{"formula": "tetragonal RuIrAu2", "sg": "I-4m2", "xc": "PBEsol", "formation energy [eV/atom]": 0.41}
{"formula": "monoclinic Mg2HgS3", "sg": "Cc", "xc": "LAK", "remark": "doubtful: it includes the strain energy of another functional's geometry", "formation energy [eV/atom]": -1.15}
{"formula": "hexagonal SrAg5", "sg": "P6/mmm", "case": "+1.5% equibiaxial strain in (11-20)", "xc": "HSE06", "volume [Å³/atom]": 22.6, "experiment": "unstrained SrAg5 (P6/mmm): volume 21.47 Å³/atom (diffraction)"}
{"formula": "tetragonal RaNaSF", "sg": "P4/nmm", "xc": "PBEsol", "lowest optical phonon at the zone centre (negative if imaginary) [cm⁻¹]": 59.44, "mean electronic relative permittivity": 3.825, "long-wavelength refractive index (mean over directions)": 1.956, "birefringence (extraordinary less ordinary index)": -0.078}
{"formula": "orthorhombic CsHO", "sg": "Cmc21", "xc": "r2SCAN", "mean electronic relative permittivity": 2.771, "long-wavelength refractive index (mean over directions)": 1.665}
{"formula": "triclinic Cd4Hg2S4TeSe", "sg": "P1", "case": "+3% equibiaxial strain in (001)", "xc": "MACE-MPA-0 (machine-learned potential)", "lowest optical phonon at the zone centre (negative if imaginary) [cm⁻¹]": 23.29}
{"formula": "monoclinic lead oxalate", "sg": "C2/c", "xc": "r2SCAN+rVV10", "remark": "without LO-TO splitting", "highest zone-center phonon [cm-1]": 1613}
{"formula": "BaWAs3", "sg": "C2/m", "xc": "PET-OMAD-S (machine-learned potential)", "remark": "without LO-TO splitting", "highest zone-center phonon [cm-1]": 280}